Task: estimate the HSEsol result for rutile VO$_{2}$.
Answer: magnetic moment 0.33 μ_B/atom

Task: estimate the PBEsol+SOC result for cubic TaFeCoPb (F$\bar{4}$3m).
Answer: magnetic moment 0.50 μ_B/atom

Task: estimate the r2SCAN+SOC result for L12 CrPd3 (Pm-3m) (+6.75% shear strain between [110] and [001]) (remark: not the ground state).
Answer: magnetic moment 0.81 μ_B/atom

Q: What does LDA+U give for trigonal CrGa$_{2}$O$_{4}$ (P$\bar{3}$m1)?
A: The magnetic moment is 0.49 μ_B/atom.

Q: What does AM05 give for orthorhombic Mn$_{2}$Fe$_{4}$Al$_{3}$Sn$_{3}$ (Imm2)?
A: The magnetic moment is 0.98 μ_B/atom.

Task: estimate the LDA result for monoclinic CsVTe$_{2}$ (C2/c).
Answer: magnetic moment 0.50 μ_B/atom

In the lab, unstrained Ni0.75Pt0.25 (alloy) shows a saturation moment per atom of 0.44 μB.
Task: estimate the HISS result for rhombohedral PtNi$_{3}$ (R$\bar{3}$m) (+3% shear strain between [1-100] and [0001]) (remark: doubtful: the cell isn't fully relaxed).
Answer: magnetic moment 0.83 μ_B/atom

Task: estimate the r2SCAN+SOC result for hexagonal MnO (P6$_{3}$mc) (on the lattice of CdO).
Answer: magnetic moment 2.50 μ_B/atom

Q: What does SCAN give for tetragonal SrCuBr$_{4}$ (I4/mcm)?
A: The magnetic moment is 0.17 μ_B/atom.

Q: What does r²SCAN give for tetragonal Co$_{2}$NiPt$_{2}$Cu (I4/mmm)?
A: The magnetic moment is 0.90 μ_B/atom.

Q: What does HSE give for Ti4Co2AlGa5 (I4mm)?
A: The magnetic moment is 0.23 μ_B/atom.

Task: estimate the BEEF-vdW result for tetragonal TiTaO$_{4}$ (I4$_{1}$md).
Answer: magnetic moment 0.17 μ_B/atom

Task: estimate the HSE result for trigonal GeRu$_{2}$O$_{6}$ (P$\bar{3}$1m).
Answer: magnetic moment 0.44 μ_B/atom

Task: estimate the r2SCAN+rVV10 result for PtMn3B2 (Fmm2).
Answer: magnetic moment 1.59 μ_B/atom

Q: What does HISS give for trigonal SrMn$_{2}$Bi$_{2}$ (P$\bar{3}$m1) (remark: not the ground state)?
A: The magnetic moment is 2.00 μ_B/atom.

Q: What does LDA+U give for rhombohedral GdScO$_{2}$ (R$\bar{3}$m)?
A: The magnetic moment is 1.75 μ_B/atom.

Q: What does optB86b-vdW give for orthorhombic Cs$_{2}$Mn$_{4}$Se$_{3}$S (Amm2) (remark: not the ground state)?
A: The magnetic moment is 0.54 μ_B/atom.

Task: estimate the HSE result for tetragonal Ru$_{2}$FePd$_{5}$ (I4/mmm) (remark: not the ground state).
Answer: magnetic moment 1.23 μ_B/atom

Task: estimate the r2SCAN-L result for TiNb2Mn3 (P4/mmm) (+0.5% uniaxial strain along [100]).
Answer: magnetic moment 0.06 μ_B/atom

Q: What does GGA-PBEsol give for orthorhombic VWRhNi (Pmmm) (on the lattice of VWRhPt)?
A: The magnetic moment is 0.00 μ_B/atom.

As measured, MnB2 (P6/mmm) has a saturation moment per atom of 0.19 μB (per Mn atom, corrected for Mn3B4 impurity).
Task: estimate the HSE result for MnB2 (P63/mmc).
Answer: magnetic moment 0.99 μ_B/atom

When unstrained Fe0.25Pt0.75 (alloy, Fm-3m) is measured, the saturation moment per atom is 0.94 μB (4.2 K, magnetization).
Q: What does GGA-PBEsol give for L12 FePt$_{3}$ (Pm$\bar{3}$m) (-0.8% biaxial strain in the (001) plane) (remark: not the ground state)?
A: The magnetic moment is 1.07 μ_B/atom.

Q: What does rVV10 give for L12 CrNi$_{3}$?
A: The magnetic moment is 0.54 μ_B/atom.

Task: estimate the rVV10 result for orthorhombic RuNO$_{2}$F$_{6}$ (Cmmm) (at 6 GPa) (remark: doubtful: it relaxed to a cell whose proportions differ from the given one's by over 8%).
Answer: magnetic moment 0.30 μ_B/atom

Q: What does LDA+U give for triclinic CuC$_{2}$N$_{2}$S$_{2}$ (P$\bar{1}$)?
A: The magnetic moment is 0.00 μ_B/atom.

Q: What does r²SCAN give for rhombohedral CdCo$_{3}$O$_{4}$ (R$\bar{3}$m) (remark: not the ground state)?
A: The magnetic moment is 1.12 μ_B/atom.

Q: What does LDA give for orthorhombic Ag$_{2}$FeSnS$_{4}$ (Fmm2)?
A: The magnetic moment is 0.00 μ_B/atom.

Q: What does HSE give for trigonal TiMo$_{3}$S$_{5}$Se$_{3}$ (P3m1) (on the lattice of TiSn3S5Se3)?
A: The magnetic moment is 0.35 μ_B/atom.

Task: estimate the r2SCAN+SOC result for cubic VMnIn$_{2}$ (F$\bar{4}$3m).
Answer: magnetic moment 1.84 μ_B/atom

Q: What does BLYP give for tetragonal MnAuNi (I4mm) (remark: not the ground state)?
A: The magnetic moment is 1.39 μ_B/atom.

Task: estimate the HSE result for cubic PtPdNi$_{4}$ (F$\bar{4}$3m) (on the lattice of MnPdNi4).
Answer: magnetic moment 0.58 μ_B/atom

Task: estimate the HSE result for cubic ScNiCoIn (F$\bar{4}$3m).
Answer: magnetic moment 0.33 μ_B/atom